GGA-PBEsol run on KCo2As2 (space group I4/mmm) finished: computed E_gap = 0.00 eV [lab value: band gap 0 eV (a metal, no gap)]
PBEsol+DMFT run on YTiAl (space group P4/nmm, No. 129) finished: computed E_gap = 0.00 eV
DFT-LDA run on ordered Cd0.75Hg0.25F2 (space group Pm, No. 6) finished: computed E_gap = 1.93 eV
HSE run on Sr4Se2BrCl3 (space group Cm, No. 8), on the lattice of Sr4Te2BrCl3 finished: computed E_gap = 4.14 eV